DFT results

crystal, symmetry, system, functional, result, lab value
BaMg2S3, P-3m1, -, LDA, ΔHf -1.7 eV atom⁻¹, -
Ca3PN3, P4/mmm, on the lattice of Ca3BN3, r²SCAN, average nearest-neighbor distance ⟨dNN⟩ 1.996 Å; average distance from the P site to its 2 nearest neighbors 1.601 Å, -
CoCu5, Cmmm, -, HSE, ΔHf 0.0 eV atom⁻¹, -
HfZr3Ta4N4, I4mm, -, r2SCAN+SOC, "density of states within about 0.4 eV of the Fermi energy 0.420 states/eV per atom; E_mix (ref. ZrTaN and HfTaN, both P4/nmm) 1.049 meV atom⁻¹", -
Ga2CS, I-42d, using the Al2CS cell parameters, r²SCAN, minimum optical phonon frequency ω_min at the Γ point (imaginary modes negative) 118.0 cm⁻¹; average electronic part of the relative permittivity 7.158; n∞ (orientational average) 2.675, -
wurtzite GaP, -, -, GGA-PBEsol, mean atomic volume 20 Å^3/atom, GaP (F-43m): volume 20.24 Å³/atom (diffraction)
ScPdAg, I4mm, using the ScAuAg cell parameters, LDA, density of states within about 0.2 eV of the Fermi energy 0.604 states/eV per atom; mean carrier speed at the Fermi energy 4.168 10⁵ m/s, -
Zr2NbAg, P4/mmm, -, SCAN, mean atomic volume 20 Å^3/atom, -